Q: What does r²SCAN+rVV10 give for InSbO4 [P21/c]?
A: The elastic shear modulus is 91 GPa and the Young's modulus of elasticity is 235 GPa.

Task: estimate the r²SCAN+rVV10, without spin-orbit coupling, averaged at 300 K, over all directions result for orthorhombic S2 Si1 [Fdd2, #43].
Answer: average effective mass of holes 5.37 mₑ

Q: What does r2SCAN give for rhombohedral La1 Ni4 [R-3m, #166]?
A: The bulk modulus B0 is 117 GPa.

Q: What does r2SCAN give for cubic Pd16 Si7 Ta6 [Fm-3m, #225]?
A: The total magnetic moment per atom is 0.00 μB/atom.

When As1 Ge1 (monoclinic layered, C2/m) is measured, the band gap is 0.8 eV (single crystal, 77 K, scanning tunnelling spectroscopy).
Task: estimate the HSE06 result for monoclinic As1 Ge1 [C2/m, #12].
Answer: computed bandgap 1.73 eV

Task: estimate the the study of adsorption in HSE06+D4 (starting from r²SCAN+rVV10's structures) result for a (101)-oriented monoclinic Cl6 Cu1 Na1 Re1 surface [P21, #4] (slab: large).
Answer: HSE06-D4 adsorption energy of CO -0.69 eV

Q: What does r²SCAN (on a learned potential's structures, which DFT didn't relax again where its forces were small, with any size correction from that potential's own relaxations) give for rhombohedral perovskite PrAlO3 (ion: H, by: interstitial, directions: 3)?
A: The 3D percolation barrier for interstitial H migration is 0.38 eV.

Task: estimate the r²SCAN+rVV10 result for orthorhombic Ga1 Sc3 Si2 Te1 Zr1 [Cmcm, #63].
Answer: mass density 4.96 g/cc, formation energy with respect to competing phases 24 meV/atom, cohesive energy 5.20 eV per atom and density of states at the Fermi level 0.54 per eV per atom